Simulation summary

- monoclinic Nb1 S4 W1 (Cm, no. 8), 2D sheet, 2 layers: PBE E<sub>vac</sub> − E<sub>F</sub> 5.93 eV
- B2 NiAl (Pm-3m, no. 221), (1 1 0)-oriented surface, 10.2 Å film: optB86b-vdW E<sub>vac</sub> − E<sub>F</sub> 4.92 eV [expt.: work function 4.8 eV (single crystal, (110) face)]
- TaMoS4 (Pm), sheet, 1 layer: r2SCAN+rVV10 E<sub>vac</sub> − E<sub>F</sub> 6.09 eV
- tetragonal Al4 Ba1 (I4/mmm, no. 139), (1 0 0)-oriented surface, 9.2 Å film: PBEsol E<sub>vac</sub> − E<sub>F</sub> 3.14 eV
- S1 Zr1, (110)-oriented film, about 8 Å thick: PW91 E<sub>vac</sub> − E<sub>F</sub> 3.05 eV
- monoclinic Co1 Cu1 (C2/m, no. 12), (1 0 0)-oriented surface, 12.1 Å film: r2SCAN E<sub>vac</sub> − E<sub>F</sub> 4.85 eV
- Ir2Cu (I4/mcm), (101) surface, 5.3 Å film: PBEsol E<sub>vac</sub> − E<sub>F</sub> 5.17 eV
- Ru, (0001)-oriented surface, 10.6 Å film: PBEsol E<sub>vac</sub> − E<sub>F</sub> 5.07 eV [expt.: work function 5.51 eV ((0001) face)]
- tetragonal As2 Ca1 Fe1 Mn1 (I-4m2, no. 119), (1 0 0)-oriented surface, 5.7 Å film: PBEsol E<sub>vac</sub> − E<sub>F</sub> 3.76 eV
- L12 MgAg3 (Pm-3m), (111) surface, 9.4 Å film: PBEsol (remark: doubtful) E<sub>vac</sub> − E<sub>F</sub> 4.39 eV
- monoclinic Si6 V1 W2 (C2/m, no. 12), (0 1 0)-oriented surface, 9.0 Å film: PBE E<sub>vac</sub> − E<sub>F</sub> 4.28 eV
- AuCu I, (1 1 0)-oriented surface, 8.2 Å film: r2SCAN E<sub>vac</sub> − E<sub>F</sub> 4.90 eV
- B2 FeAl, (1 1 0)-oriented surface, 10.2 Å film: PBE E<sub>vac</sub> − E<sub>F</sub> 4.56 eV
- orthorhombic Ir1 O4 Ti1 (Cmmm, no. 65), (0 1 0)-oriented surface, 6.5 Å film: RPBE E<sub>vac</sub> − E<sub>F</sub> 5.94 eV
- β-Ag<sub>2</sub>Te (P2<sub>1</sub>/c, no. 14), (0 0 1)-oriented surface, 3.8 Å film: optB88-vdW (remark: doubtful) E<sub>vac</sub> − E<sub>F</sub> 3.95 eV
- CoAgCu3 (Imm2), (010) surface, 7.3 Å film: PBE E<sub>vac</sub> − E<sub>F</sub> 4.40 eV
- monoclinic Mo1 Re1 Se4 (C2/m, no. 12), 2D sheet, 2 layers: r2SCAN+rVV10 E<sub>vac</sub> − E<sub>F</sub> 4.39 eV
- AlIr (R-3m), (11-20) surface, 7.0 Å film: r2SCAN E<sub>vac</sub> − E<sub>F</sub> 4.43 eV
- Ni2GeSi (Pmn21), (100) surface, 8.4 Å film: PBEsol E<sub>vac</sub> − E<sub>F</sub> 4.76 eV
- rhombohedral Al4 Mg1 (R-3m, no. 166), (10-11)-oriented surface, 10.1 Å film: PBE E<sub>vac</sub> − E<sub>F</sub> 3.92 eV
- 3R-CaSi2 (R-3m), (10-11) surface, 12.9 Å film: PBEsol E<sub>vac</sub> − E<sub>F</sub> 3.97 eV
- L10 FePt (P4/mmm), (101) surface, 13.1 Å film: PBEsol E<sub>vac</sub> − E<sub>F</sub> 5.15 eV
- La1 Sb1, (001)-oriented film, about 13 Å thick, with Lu for the outermost La: PBE E<sub>vac</sub> − E<sub>F</sub> 4.35 eV
- Cd1 Mg1 Sc1 Sr1, (110)-oriented film, about 8 Å thick, with Ca for the outermost Sr: PBEsol E<sub>vac</sub> − E<sub>F</sub> 3.38 eV